WTiSiGe (Pmm2, No. 25) | GGA-PBEsol | formation energy -0.28 eV per atom
polar orthorhombic ZrO2 | GGA-PBEsol | density 6.070 g/cm3 | average nearest-neighbor distance ⟨d_NN⟩ 2.068 angstrom | length of lattice vector a 5.258 angstrom | unit-cell edge length b 5.054 angstrom | lattice constant c 5.074 angstrom | Zr-site bond length averaged over the 7 nearest neighbours 2.156 angstrom; vs observed: a = 5.26, b = 5.068, c = 5.077 Å (diffraction, on the paper's own axes); ZrO2 (α, P21/c): density 5.68 g/cm³
gadolinium platinum nickel carbide Gd3Pt6NiC2 (P63/mmc, No. 194) | PBE+U | total magnetic moment per atom 1.83 μB per atom
CuRu2P2I2 (F-43m, No. 216), uniaxially strained by -1% along [111] | GGA-PBEsol | DOS near E_F (about ±0.4 eV) 0.440 states/eV per atom